DFT results

Crystal, Symmetry, Case, Theory, Remark, Result, measured
TaV3O10, P-4m2, "N substituting for O (next to 1 V), 10% N", HSE06+D3(BJ), doubtful, calculated maximum gap around the Fermi energy 1.173 eV, -
TiGaCr3Se8, R3m, "neutral chromium vacancy, 26-atom cell", hybrid DFT (HSE06), "doubtful: the moment doesn't fit the electron count, so bands are partly filled on this k-mesh", calculated maximum gap around the Fermi energy 0.455 eV; calculated energy gap between occupied and unoccupied states 0.000 eV; cell spin magnetic moment 12.75 Bohr magnetons; maximum site-projected spin moment 3.147 Bohr magnetons, -
Li2BrI, I-42d, -, DFT (PBEsol), -, bulk modulus B_0 18 GPa, -
IrTiSc (10-10) surface, P-62m, 15.0 Å film, DFT-LDA, -, workfunction 2.92 eV, -
WZrMn2O8 (010) surface, Cmmm, 10.5 Å film, HSEsol, not the ground state, electron affinity χ 5.32 eV, -
β-gallium(II) selenide, -, "nickel-on-gallium substitution, 1 in 16", r2SCAN+D3(BJ), -, cell spin magnetic moment 1 Bohr magnetons; maximum site-projected spin moment 0.818 Bohr magnetons, -
Al2Au8Mg, P-1, "neutral magnesium-on-aluminum antisite, 33-atom cell", BEEF-vdW, -, density of states within about 0.4 eV of the Fermi energy 0.255 states/eV per atom, -
ordered Ba0.5Ca0.5AgAs, P-3m1, "zinc-on-silver substitution, 1 in 8", hybrid DFT (HSE06), -, calculated maximum gap around the Fermi energy 0.272 eV; calculated energy gap between occupied and unoccupied states 0.000 eV, -
Ga2AuSc3 (110) surface, P4/mmm, 4.8 Å film, DFT-LDA, doubtful, density of states within about 0.2 eV of the Fermi energy 1.239 states/eV per atom, -
La5FeAg2, Pbam, -, hybrid DFT (HSE06), doubtful: it includes the strain energy of another functional's geometry, E_f 0.09 eV/atom, -
pentafluorophenylsilver, Cmcm, "boron-on-carbon substitution (site 1 of 4), 4.17% B", r2SCAN+D3(BJ), -, cell spin magnetic moment 1 Bohr magnetons; maximum site-projected spin moment 0.135 Bohr magnetons, -
cubic BZO, Pm-3m, "rhodium-on-zirconium substitution, 1 in 7", DFT (r2SCAN), doubtful: two programs disagree under PBEsol, substitution energy E_sub 8.87 eV, -
sulphur, P3_221, -, optB88-vdW, -, cell volume per atom 24.2 A^3/atom, "S (Fddd): volume 26.15 Å³/atom (293 K, diffraction)"
HgCd5S3TeSe2, Cm, -, optPBE-vdW, doubtful: it includes the strain energy of another functional's geometry, energy relative to the composition-weighted average of Cd5HgS3Te3 and Cd5HgS3Se3 in their Cm forms 8.596 meV atom⁻¹, -
Zn3Se2Te, P3m1, -, vdW-DF3-opt1, -, calculated maximum gap around the Fermi energy 0.276 eV; calculated energy gap between occupied and unoccupied states 0.276 eV, -
niobium mononitride, P-62m, "titanium-on-niobium substitution (3-fold site), 1 in 18", DFT (r2SCAN), -, a 5.212 Å; cell length c 2.910 Å; mean dopant–neighbour distance over the 3 closest atoms 1.998 Å; relative variation of the volume per atom -0.439 %, -
TiCo2Al, -, "(100) film, about 9 Å thick (on the ordered crystal's own axes)", MS0, "doubtful: the cells may be in different spin or electronic states, so their differences needn't come from the stated change", density of states within about 0.2 eV of the Fermi energy 0.897 states/eV per atom, -
ScAu8Ag2, -, "(100) film, about 14 Å thick (on the ordered crystal's own axes), with Zn for the outermost Ag", DFT (PBEsol), -, workfunction 4.45 eV, -
ordered W0.2Mo0.8S2, Cm, -, PET-OMat-S+D3(BJ) (machine-learned potential), -, bulk modulus B_0 58 GPa, -
YbCd2, P63/mmc, "neutral Cd vacancy (12-fold site), 36-atom cell", DFT (r2SCAN), -, average nearest-neighbor outward relaxation at the defect site -0.034 Å; maximum displacement of a host atom from its unrelaxed position 0.137 Å, -
LaCu2Zn4, I4/mmm, "(101) surface, 12.1 Å film", hybrid DFT (HSE06), -, density of states within about 0.2 eV of the Fermi energy 0.403 states/eV per atom, -
TiCrIr6, P-6m2, -, hybrid DFT (HSE06), -, density of states within about 0.4 eV of the Fermi energy 0.390 states/eV per atom, -
lanthanum disilicate (110) surface, C2/m, 17.0 Å film, DFT (r2SCAN), -, surface energy γ 0.89 J m⁻², -
SnGa2Au2, P6_3/mmc, -, TM, -, density of states within about 0.4 eV of the Fermi energy 0.318 states/eV per atom, -
In3Pt7, P-1, "gold-on-platinum substitution (site 1 of 4), 1 in 21", hybrid DFT (HSE06), -, density of states within about 0.4 eV of the Fermi energy 0.353 states/eV per atom, -
VCuMgO4, Cmcm, -, HISS, -, calculated maximum gap around the Fermi energy 3.459 eV; calculated energy gap between occupied and unoccupied states 3.459 eV, -
In2ZnCaN2, Imma, -, DFT (r2SCAN), -, cell volume per atom 16.8 A^3/atom, -
Sn6Au2NiPd, P2_1/c, -, DFT (r2SCAN), -, E_f -0.14 eV/atom, -
ZrFe6Ge4 (0001) surface, R-3m, 6.6 Å film, DFT (PBEsol), not the ground state, workfunction 5.04 eV, -
ordered Cd0.25Hg0.25Zn0.5Se, P1, "neutral selenium vacancy (next to 1 Hg and 3 Zn), 32-atom cell", HISS, -, calculated maximum gap around the Fermi energy 1.988 eV; calculated energy gap between occupied and unoccupied states 1.988 eV, -
RuOsTi2Hf4, P4/mmm, -, DFT (r2SCAN), -, a 3.220 Å; cell length c 7.077 Å; ρ_calc 12.46 g/cm³; mean nearest-neighbour distance 2.838 Å; mean interatomic distance between ruthenium and its 8 nearest neighbouring atoms 2.790 Å; mean interatomic distance between osmium and its 8 nearest neighbouring atoms 2.790 Å, -
beta-tellurium monoiodide, -, -, rVV10, -, electron effective mass 0.29 mₑ, -